DFT results

Compound; Space group; System; Method; Remark; Highest zone-center phonon [cm-1]; measured
Cs₄HfSnCl₁₂; R-3m, #166; -; LDA; without LO-TO splitting; 337; -
ε-FeSi; -; -4.5% uniaxial deformation along [111]; r²SCAN; without LO-TO splitting; 536; unstrained FeSi (cubic B20, P213): highest zone-centre phonon = 454 cm⁻¹ (single crystal, 4 K, far-infrared reflectivity)
Ag₃PS₃; R3c, #161; -; PET-OMat-S (machine-learned potential); without LO-TO splitting; 415; -
TlAlPAs; Pmm2, #25; -; LDA; without LO-TO splitting; 407; -
Sn₅Si₉; R3m, #160; -; PET-OMAD-S (machine-learned potential); without LO-TO splitting; 451; -
ordered Ti₀.₅Zr₀.₅O₂; Cmmm, #65; with the lattice vectors of HfZrO₄; r²SCAN; without LO-TO splitting; 709; unstrained Ti0.5Zr0.5O2 (alloy, Pbcn): highest zone-centre phonon = 799 cm⁻¹ (Raman spectroscopy)
TaSiC₂; P3m1, #156; -; SevenNet-l3i5 (machine-learned potential); without LO-TO splitting; 836; -
B2 CoSi; -; -; PBEsol; without LO-TO splitting; 283; CoSi (P213): highest zone-centre phonon = 420 cm⁻¹ (single crystal, infrared reflectivity)
ordered Sn₀.₅Si₀.₅; F-43m, #216; -; GFN1-xTB (tight binding); without LO-TO splitting; 359; -
BaCaNI; Pmm2, #25; -; PET-OMAD-S (machine-learned potential); without LO-TO splitting; 415; -
RuAl₂; I4/mmm, #139; -; PBEsol; without LO-TO splitting; 448; -
ordered ZnTe₀.₅Se₀.₅; P-4m2, #115; (100) in-plane biaxial strain of +0.5%; PBE; without LO-TO splitting; 180; -
InGaAlP₃; Imm2, #44; -; PBE; without LO-TO splitting; 416; -
GeSi3; P3m1; +0.8% uniaxial strain along [0001]; PBE; without LO-TO splitting; 479; Si0.75Ge0.25 (diamond-type random alloy, Fd-3m): highest zone-centre phonon = 502 cm⁻¹ (film, 300 K, Raman scattering)
In2Ga2AlSb5; R3m; -; MACE-MPA-0+D3(BJ) (machine-learned potential); without LO-TO splitting; 292; -
ScLuO₃; R-3c, #167; -; MACE-MPA-0 (machine-learned potential); without LO-TO splitting; 598; -
Pb4GeSn3; P2; -; PET-OMat-S (machine-learned potential); without LO-TO splitting; 179; -
Ni₃SSe₂; P3m1, #156; -; SevenNet-l3i5 (machine-learned potential); without LO-TO splitting; 358; -
hcp Ag; P6₃/mmc, #194; uniaxial ε_[0001] = +1%, ε⊥ = 0; LDA; without LO-TO splitting; 179; -
anatase TiO₂; I4₁/amd, #141; sheared by +1.5% between the [100] and [001] axes; rigid-ion Morse (force field); without LO-TO splitting; 776; unstrained TiO2 (anatase, I41/amd): highest zone-centre phonon = 639 cm⁻¹ (powder, Raman)
ordered Sn₀.₂₅Ge₀.₅Si₀.₂₅O₂; P2/m, #10; -; PBEsol; without LO-TO splitting; 845; -
gray selenium (Se); -; (0001) in-plane biaxial strain of +1%; PBE+D3(BJ); without LO-TO splitting; 205; unstrained Se (trigonal selenium, P3121): highest zone-centre phonon = 237 cm⁻¹ (single crystal, A1, Raman)
ordered In₀.₅Ga₀.₅P; P3m1, #156; (0001) in-plane biaxial strain of -4.5%; MACE-MPA-0+D3(BJ) (machine-learned potential); without LO-TO splitting; 385; unstrained In0.5Ga0.5P (alloy, F-43m): highest zone-centre phonon = 372 cm⁻¹ (infrared transmission)
Na₂CaOF₂; P4/mmm, #123; (001) in-plane biaxial strain of +1%; PBEsol; without LO-TO splitting; 405; -
cubic SrSi₂; -; -; PBEsol; without LO-TO splitting; 418; -
TlNbO₃; Pbcm, #57; -; SevenNet-l3i5 (machine-learned potential); without LO-TO splitting; 880; -
PtSi; F-43m, #216; under an applied pressure of 12 GPa; r²SCAN; without LO-TO splitting; 413; -
MoSeTe; P-6m2, #187; (0001) in-plane biaxial strain of -1%; LDA; without LO-TO splitting; 340; -
CsCl-type RuSi; Pm-3m; +2% biaxial strain in the (001) plane; r²SCAN; without LO-TO splitting; 211; -
RuCo₂Si₆; P-3m1, #164; -; MACE-MPA-0 (machine-learned potential); without LO-TO splitting; 355; -
LiH₂N; Pccn, #56; -; PBE+D3(BJ); without LO-TO splitting; 3358; LiH2N (tetragonal lithium amide, I-4): highest zone-centre phonon = 3324 cm⁻¹ (powder, Raman microscopy)
B₄N₃P; P-6m2, #187; -; PET-OMat-S+D3(BJ) (machine-learned potential); without LO-TO splitting; 1633; -